Simulation summary

cubic W4PdGaS8 in F-43m | PET-OMat-S (machine-learned potential) | wavenumber of the lowest-lying optical phonon at the Brillouin zone centre (negative if imaginary): 34.32 cm⁻¹
TaMoN in P4/nmm, +1% uniaxial strain along [001] | r²SCAN | a-axis length: 3.074 Å | lattice parameter c: 7.908 Å | theoretical density: 12.93 g/cc | ⟨d_NN⟩: 2.204 Å | smallest first-neighbour distance of nitrogen: 2.201 Å | longest N bond length in the first coordination shell: 2.293 Å [experiment: unstrained TaMoN (P4/nmm): a = 3.081, c = 7.8 Å (diffraction)]
monoclinic HgCuO in P21/m | GGA-PBEsol | volume per atom: 16.5 Å^3/atom
tetragonal BaCrS2 in P4/nmm | WC | density of states N(E) averaged over approximately E_F ± 0.2 eV: 0.126 states/eV per atom | degree of spin polarisation around E_F: 68.84 % | maximum local spin moment: 3.617 μB